{"compound": "MgHg2STe2", "space_group": "P3m1", "system": "(11-20) surface, 8.9 Å film", "method": "r2SCAN", "electron affinity [eV]": 4.23}
{"compound": "Mo3S5Se", "space_group": "Cm, #8", "system": "ultrathin sheet, 1L", "method": "LDA", "remark": "doubtful", "electron affinity [eV]": 4.22}
{"compound": "ordered Sc0.5In0.5N (11-20) surface", "space_group": "P3m1, #156", "system": "film thickness 5.3 Å", "method": "PBE", "electron affinity [eV]": 3.44}
{"compound": "Mg3SSe2 (10-10) surface", "space_group": "P-3m1, #164", "system": "film thickness 13.1 Å", "method": "HSE06@PBE", "electron affinity [eV]": 3.33}
{"compound": "zinc-blende boron monophosphide (110) surface", "system": "film thickness 6.4 Å", "method": "HSE06", "electron affinity [eV]": 4.86}
{"compound": "anatase hafnium(IV) oxide (001) surface", "space_group": "I41/amd, #141", "system": "film thickness 7.8 Å", "method": "PBEsol", "electron affinity [eV]": 2.14, "expt.": "HfO2 (phase not stated): electron affinity 2.7 eV"}
{"compound": "Si4C (100) surface", "space_group": "I-4m2, #119", "system": "film thickness 3.5 Å", "method": "PBEsol", "electron affinity [eV]": 4.40}
{"compound": "ordered Ge0.5Si0.5O2 (100) surface", "space_group": "P-421m, #113", "system": "film thickness 8.7 Å", "method": "HSE06@PBE", "electron affinity [eV]": 5.16}
{"compound": "tungsten(IV) sulfide", "space_group": "P63/mmc, #194", "system": "ultrathin sheet, number of layers: 3", "method": "RPBE", "electron affinity [eV]": 3.72, "expt.": "WS2 (R3m): electron affinity 3.62 eV (film, 1 layer, inverse photoemission with UPS)"}
{"compound": "SnSi2Ge3", "space_group": "Imm2", "system": "(010) surface, 18.2 Å film, hydrogen-capped", "method": "PBE", "electron affinity [eV]": 3.49}
{"compound": "B4 magnesium monoxide (11-20) surface", "system": "film thickness 5.0 Å", "method": "PBE", "electron affinity [eV]": 2.63, "expt.": "MgO (Fm-3m): electron affinity 1 eV"}
{"compound": "NbSeSBr2", "space_group": "P-1, #2", "system": "ultrathin sheet, number of layers: 2", "method": "PBE+D3(BJ)", "electron affinity [eV]": 3.81}
{"compound": "zinc-blende Si0.5Ge0.5 (110) surface", "space_group": "F-43m, #216", "system": "d_slab = 7.9 Å, hydrogen termination", "method": "LDA", "electron affinity [eV]": 3.16}
{"compound": "wurtzite indium monophosphide (11-20) surface", "space_group": "P63mc, #186", "system": "film thickness 4.1 Å", "method": "r2SCAN", "electron affinity [eV]": 3.50, "expt.": "InP (F-43m): electron affinity 4.4 eV (approximate value)"}
{"compound": "WMoSe3Te", "space_group": "P2/m", "system": "sheet, 1 layer", "method": "PBE+D3(BJ)", "remark": "doubtful", "electron affinity [eV]": 3.42}
{"compound": "TiGeO4 (010) surface", "space_group": "Cmmm, #65", "system": "film thickness 16.1 Å", "method": "LDA+U", "electron affinity [eV]": 6.46}
{"compound": "gamma-aluminum trihydride (010) surface", "system": "film thickness 11.1 Å", "method": "LDA", "electron affinity [eV]": 3.71}
{"compound": "ordered ScSbS1.5Te1.5", "space_group": "Cm, #8", "system": "ultrathin sheet, number of layers: 2", "method": "PBE+D3(BJ)", "remark": "doubtful", "electron affinity [eV]": 4.26}
{"compound": "P", "system": "Sb substituting for P in a sheet, 1 in 32", "method": "r2SCAN", "remark": "doubtful", "electron affinity [eV]": 4.34}
{"compound": "wurtzite aluminium arsenide (11-20) surface", "system": "film thickness 10.0 Å", "method": "r2SCAN", "electron affinity [eV]": 3.83, "expt.": "AlAs (zincblende, F-43m): electron affinity 3.5 eV (298 K)"}
{"compound": "rock-salt SnSe", "space_group": "Fm-3m", "system": "(110) surface, 8.4 Å film", "method": "HSE06", "electron affinity [eV]": 3.64, "expt.": "SnSe (orthorhombic (GeS-type, Pnma)): electron affinity 4.03 eV ((100) face, photoemission plus optical absorption)"}
{"compound": "TiGe2O6 (001) surface", "space_group": "C2, #5", "system": "film thickness 17.3 Å", "method": "RPBE", "electron affinity [eV]": 4.52}
{"compound": "alpha-MoO3", "space_group": "Pnma", "system": "sheet, 2 layers", "method": "r2SCAN", "electron affinity [eV]": 6.87, "expt.": "MoO3 (Pnma): electron affinity 6.4 eV"}
{"compound": "ordered Hf0.5Ti0.5O2 (001) surface", "space_group": "P2/c, #13", "system": "film thickness 7.7 Å", "method": "PBE", "electron affinity [eV]": 3.77}
{"compound": "MoSeTe", "system": "neutral missing tellurium atom (site 2 of 2) in a sheet, 36-site supercell", "method": "r2SCAN", "remark": "doubtful", "electron affinity [eV]": 5.01}
{"compound": "HgSnNP", "space_group": "P3m1", "system": "(11-20) surface, 3.9 Å film", "method": "PBEsol", "electron affinity [eV]": 3.62}
{"compound": "SnGe2Se3 (010) surface", "space_group": "Cm, #8", "system": "film thickness 8.0 Å", "method": "HSEsol", "electron affinity [eV]": 3.91}
{"compound": "ferroelectric lithium metaniobate (11-20) surface", "system": "film thickness 7.7 Å", "method": "PBE", "electron affinity [eV]": 4.21, "expt.": "LiNbO3 (R3c): electron affinity 1.5 eV"}
{"compound": "GaAl2PAs2 (11-20) surface", "space_group": "P3m1, #156", "system": "film thickness 7.9 Å", "method": "PBE", "electron affinity [eV]": 4.21}
{"compound": "barium hydride chloride (100) surface", "space_group": "P4/nmm, #129", "system": "film thickness 4.3 Å", "method": "PBE", "electron affinity [eV]": 1.47}
{"compound": "alpha-plumbous oxide", "space_group": "P4/nmm, #129", "system": "ultrathin sheet, number of layers: 3", "method": "LDA", "electron affinity [eV]": 2.83}
{"compound": "ordered WSe1.5S0.5", "system": "ultrathin sheet", "method": "LDA", "remark": "doubtful", "electron affinity [eV]": 3.66}